Compound  Symmetry  Case  Functional  Remark  Result  measured
Co<sub>9</sub>CeSi<sub>4</sub>  I4/mcm  -  DFT-r2SCAN  the magnetic order is undecided  magnetic moment 0.78 μB/atom  -
MoMg<sub>3</sub>N<sub>4</sub>  Cmcm  -  DFT-r2SCAN  -  magnetic moment 0.00 μB/atom  -
MnAl₂C₂ (manganese aluminum carbide)  P2/c  -  DFT-r2SCAN  -  volume 11.4 Å³/atom  -
Bi<sub>2</sub>O<sub>2</sub>Se  P-3m1  -  HSE06+D3  -  volume 18.6 Å³/atom  Bi2O2Se (I4/mmm): volume 18.49 Å³/atom (diffraction)
NaBH<sub>4</sub>  R3m  -  DFT-r2SCAN  -  volume 10.0 Å³/atom  -
2H-WS<sub>2</sub>  P6<sub>3</sub>/mmc  gap: HSE06, wavelength: 589, thickness: 500  r²SCAN+D4 with independent particles and HSE06's gap  -  electronic permittivity by independent particles 10.78  WS2 (3R, R3m): electronic permittivity 19 (in the basal plane, 298 K, derived from reflectance at 0.83 um)
rocksalt YS  -  -  DFT-PBE  -  density 4.75 g/cm³; energy above competing phases -209 meV/atom; cohesive energy 5.65 eV/atom; states at Fermi level 0.47 per eV per atom  density 4.95 g/cm³ (cubic, theoretical density)
Sc4NiSi5  Pmmn  -  DFT-PBE  -  density 3.72 g/cm³; energy above competing phases 10 meV/atom; cohesive energy 5.20 eV/atom; states at Fermi level 0.46 per eV per atom  -